rhombohedral Rh₂Se₃ in R3̄c, under an applied pressure of 1.5 GPa; vdW-DF2 (remark: doubtful); density of states within about 0.2 eV of the Fermi level: 0.156 states/eV per atom
cubic SrTiO₃, under an applied pressure of 5 GPa; LDA; mean electron mass: 0.51 electron masses [measured: SrTiO3 (Pm-3m): electron mass = 1.8 mₑ (roughly, a density-of-states mass, at light doping, below 9 K, from the electronic specific heat, on Nb-doped single crystals)]
TaNbBi2 in Imm2; WC; volume: 22 Å³ per atom
ReSSe, sheet; LDA (remark: doubtful); work function: 4.5 eV
monoclinic HfTi₃Si₂Ge₂ in Pm, uniaxial [100] strain of +1%; LDA; density of states within about 0.2 eV of the Fermi level: 0.294 states/eV per atom
trigonal TiS₂ in P3̄m1, (0001) biaxial strain, ε = +1.5%; LDA (remark: without LO-TO splitting); top optical phonon: 372 cm⁻¹
Mg2CdZnS4 in R-3m; PBEsol (remark: without LO-TO splitting); top optical phonon: 373 cm⁻¹
HfRuVN3 in I4mm; PBEsol; density of states within about 0.2 eV of the Fermi level: 0.750 states/eV per atom; spin polarisation near the Fermi level: 35.67 %; largest spin moment on one atom: 0.554 μB
hexagonal WO₂ in P6₃/mmc; rVV10; lowest optical phonon at the zone centre (negative if imaginary): 23.27 cm⁻¹
orthorhombic V₁₇MnGa₂Ge₄ in Pmm2; PBE; energy of formation: -0.3 eV per atom
rhombohedral InGaAl₂O₆ in R3, under an applied pressure of 7.5 GPa; PBEsol; hole mass (harmonic mean over directions): 1.770 m_e
Pd2GeSi in P21/m; SevenNet-0 (machine-learned potential); shear modulus (Hill average): 20.96 GPa; Young's modulus (Hill average): 59.36 GPa
tetragonal Lu₂YAlO₆ in I4/m, at the lattice parameters of Lu₂ScAlO₆; TPSS (remark: doubtful); hole mass (harmonic mean over directions): 1.734 m_e
tetragonal BaCaW₂O₈ in I4̄, under an applied pressure of 10 GPa; r2SCAN; volume: 13 Å³ per atom
Rb2AgMnF6 in Fm-3m, +1.6% uniaxial strain along [111]; PBEsol; density of states within about 0.2 eV of the Fermi level: 0.216 states/eV per atom; spin polarisation near the Fermi level: 100 %; largest spin moment on one atom: 3.333 μB; energy relative to the unstrained cell: 0.494 meV/atom; uniaxial stress, positive in tension: 0.646 GPa
monoclinic Na₆ZnSb₂ in C2/m; PET-OMAD-S (machine-learned potential); volume: 28 Å³ per atom
Al₂SeS, sheet, in-plane strain: -1%, biaxial; r2SCAN; ionization potential: 6.2 eV
tetragonal CrMoN₂ in P4/mmm; PBE (remark: doubtful); density of states within about 0.2 eV of the Fermi level: 0.739 states/eV per atom; mean Fermi velocity: 3.531 10⁵ m/s; spin polarisation near the Fermi level: 4.27 %; largest spin moment on one atom: 2.441 μB
Zn4SSeTe2 in Pm, at 1.5 GPa; PBEsol; volume: 24 Å³ per atom
rhombohedral NaBiS₂ in R3̄m, under an applied pressure of 4.5 GPa; PBE0@PBE; theoretical band gap: 2.7 eV [measured: NaBiS2 (alloy, Fm-3m): band gap = 1.4 eV (nanostructure, optical absorption)]
tetragonal Sr₂RuZrO₆ in P4/mmm, under an applied pressure of 8 GPa; vdW-DF-cx; density of states within about 0.2 eV of the Fermi level: 0.459 states/eV per atom
tetragonal GaAlN₂ in P4̄m2; HSE06; theoretical band gap: 4.1 eV
TaTi3Se8 in P-3m1, +3.6% biaxial strain in the (0001) plane, other dimensions held; PBE; density of states within about 0.4 eV of the Fermi level: 0.398 states/eV per atom
3R-MoS2 in R3m; PBE+D3(BJ); mean electron mass: 0.62 electron masses [measured: MoS2 (P63/mmc): electron mass = 0.85 m_e (approximate, electron-doped surface layer, density of order 1e13 cm-2, ARPES)]